GW (G₀W₀@PBEsol) gives zinc-blende CdS (F-43m) a computed minimum direct band gap of 1.874 eV. In the lab, CdS (F-43m) shows a band gap of 2.42 eV (sphalerite, 298 K).

PBEsol on HSE06 bands+SOC gives TiSi2C3 (#119) (remark: doubtful) a direction-averaged hole drift mobility at 300 K of 268.9 cm²/Vs, a 300 K ab-plane hole mobility μh of 231.6 cm²/Vs, a hole mobility along the c axis at 300 K of 343.6 cm²/Vs, an in-plane averaged hole mobility μh (strained plane, T = 300 K) of 231.6 cm²/Vs and a hole mobility perpendicular to the strained plane at 300 K of 343.6 cm²/Vs.

DFT-PBE predicts that fluorite-type NiSi2 (remark: without LO-TO splitting) has an ω_max(Γ) of 312 cm-1.

PET-OMat-S (machine-learned potential) gives W3Nb (Pm-3m) (remark: without LO-TO splitting) an ω_max(Γ) of 228 cm-1.

MACE-MPA-0 (machine-learned potential) predicts that Ag2In3 (P-3m1) has a K0 of 46 GPa.

HSE06@PBE predicts that AlBP2 (#156) ((11-20) biaxial strain, ε = +1%) has a computed Eg of 0.97 eV.

DFT-PBEsol predicts that rock-salt ScN (Fm-3m) has a Voigt-Reuss-Hill Poisson ratio ν_VRH of 0.191, a polycrystalline longitudinal sound velocity of 9.979 km s⁻¹, a transverse sound velocity vt of the polycrystalline aggregate of 6.165 km s⁻¹ and a θD from the mean sound velocity of 905.2 K. As measured, it has a Debye temperature of 721 K.

DFT-PBEsol gives blue gold (AuIn2) ((111) biaxial strain, ε = +1%) (remark: doubtful) an E_strained − E_unstrained of 1.053 meV atom⁻¹.

PET-OMAD-S (machine-learned potential) gives zinc-blende BeS (F-43m) (-1.5% uniaxial strain along [111]) a minimum optical phonon frequency ω_min at the Γ point (imaginary modes negative) of 577.3 cm-1.

DFT-PBEsol gives D022 TiAl3 ((001) biaxial strain, ε∥ = +1.5%, ε⊥ = 0) (remark: without LO-TO splitting) an ω_max(Γ) of 328 cm-1.

DFT-r2SCAN predicts that D022 TaAl3 (I4/mmm) (-3.6% biaxial strain in the (110) plane) has a DOS near EF (about ±0.2 eV) of 0.117 states/eV per atom, a ħω_p (directional average) of 1.772 eV, a ⟨ρλ⟩ (orientational average) of 64.27 10⁻¹⁶ Ω m², an E_strained − E_unstrained of 50.50 meV atom⁻¹ and an average in-plane stress (tensile positive) of -15.42 GPa.

DFT-PBE gives zinc-blende GaN (F-43m) a computed minimum direct band gap of 1.518 eV. In experiments on it, the band gap is 3.3 eV (zincblende, direct).

PET-OMAD-S+D3(BJ) (machine-learned potential) predicts that AlBNAs (R3m) has a G_VRH of 89.83 GPa, an E_VRH of 225.8 GPa, a C11 of 305.5 GPa, a C12 of 86.73 GPa, a C13 of 69.01 GPa and a C33 of 334.1 GPa.

DFT-PBEsol predicts that ordered Ge0.25Si0.75 (#156) ((0001) biaxial strain, ε∥ = +1.6%, ε⊥ = 0) has an avg. NN distance rNN of 2.392 Å, a minimum first-shell coordination distance d_min of Si of 2.378 Å and a maximum first-shell Si–neighbour separation r_max of 2.432 Å.

DFT-PBE predicts that TiAgAl2 (I-4m2) has a formation energy per atom of -0.16 eV per atom.

DFT-PBEsol gives Al4As3P (P-43m) an estimated Vickers hardness (empirical correlation) of 6.179 GPa, a polycrystalline longitudinal sound velocity of 6.203 km s⁻¹, a transverse sound velocity vt of the polycrystalline aggregate of 3.475 km s⁻¹ and a θD from the mean sound velocity of 409.2 K.

PET-MAD-S 1.6 (machine-learned potential) gives AlBAs2 (P-4m2) a volume per atom of 18.2 Å^3/atom.

DFT-PBEsol gives wurtzite ZnTe (P63mc) (at 3 GPa) a C13 of 39.80 GPa, a C33 of 115.7 GPa, a C44 of 19.14 GPa, a Voigt-Reuss-Hill Poisson ratio ν_VRH of 0.335, a polycrystalline longitudinal sound velocity of 3.962 km s⁻¹ and a transverse sound velocity vt of the polycrystalline aggregate of 1.975 km s⁻¹. Experiment gives ZnTe (F-43m) at ambient pressure a Poisson's ratio of 0.3 (isotropic average of measured elastic constants) and a longitudinal speed of sound of 3.8 km/s (298 K).

DFT-r2SCAN gives HfSiC2 (#160) (-2% uniaxial deformation along [0001]) (remark: doubtful) a conduction-band effective mass of 0.51 mₑ.

DFT (LDA) gives TiCuIrAl (#216) a minimum optical phonon frequency ω_min at the Γ point (imaginary modes negative) of 111.0 cm-1.

DFT-r2SCAN gives CsCl-type CaCd a K0 of 35 GPa.

PET-OMAD-S (machine-learned potential) gives PbTe (#225) (with the lattice vectors of BaTe) a K0 of 14 GPa. In the lab, unstrained PbTe (rock-salt, Fm-3m) shows a bulk modulus of 41 GPa.

WC predicts that Pb2CdTe3 (P-3m1) has a K0 of 48 GPa.

DFT-PBEsol predicts that RuPd3 (Pm-3m) has a formation energy per atom of 0.20 eV per atom.

SevenNet-l3i5 (machine-learned potential) predicts that CaZn3O4 (#215) has a K0 of 109 GPa.

DFT-PBEsol gives TiRhAl2 (#123) (with the lattice vectors of TiAgAl2) (remark: without LO-TO splitting) an ω_max(Γ) of 353 cm-1.

DFT-PBEsol predicts that Hf2VN3 (#139) has a theoretical density of 11.74 g/cc, an avg. NN distance rNN of 2.142 Å, a unit-cell edge length a of 3.103 Å, a c of 13.23 Å and a mean bond length between the V site and its 6 nearest neighbours of 2.197 Å.

RPBE predicts that epsilon-HfH2 ((001) biaxial strain, ε = -1.6%) has a DOS near EF (about ±0.2 eV) of 0.242 states/eV per atom, a Fermi-surface average of vF of 3.799 10⁵ m/s, an E_strained − E_unstrained of 3.038 meV atom⁻¹ and an average in-plane stress (tensile positive) of -2.227 GPa.

PBE0 gives tiemannite (HgSe) (remark: doubtful: the k-mesh, or the interpolation on it, may be too coarse) a computed Eg of 0.54 eV. In the lab, it shows a band gap of 0.0 eV (zero-gap material).

PET-OMAD-S (machine-learned potential) gives ZrSiC2 (#186) a C44 of 30.25 GPa, a Voigt-Reuss-Hill Poisson ratio ν_VRH of 0.343, a polycrystalline longitudinal sound velocity of 7.231 km s⁻¹, a transverse sound velocity vt of the polycrystalline aggregate of 3.536 km s⁻¹ and a θD from the mean sound velocity of 499.9 K.

DFT-r2SCAN gives ordered Ta0.5Nb0.5P (#123) a DOS near EF (about ±0.2 eV) of 0.676 states/eV per atom, a ħω_p (directional average) of 8.102 eV, an in-plane Drude plasma frequency of 8.182 eV, an intraband plasma energy for polarisation parallel to the c axis of 7.941 eV, a ⟨ρλ⟩ (orientational average) of 5.883 10⁻¹⁶ Ω m² and a basal-plane ρλ of 5.805 10⁻¹⁶ Ω m².

DFT-PBEsol gives Ta2HfC3 (I4/mmm) (on the lattice of Ta2NbC3) a computed Eg of 0.00 eV.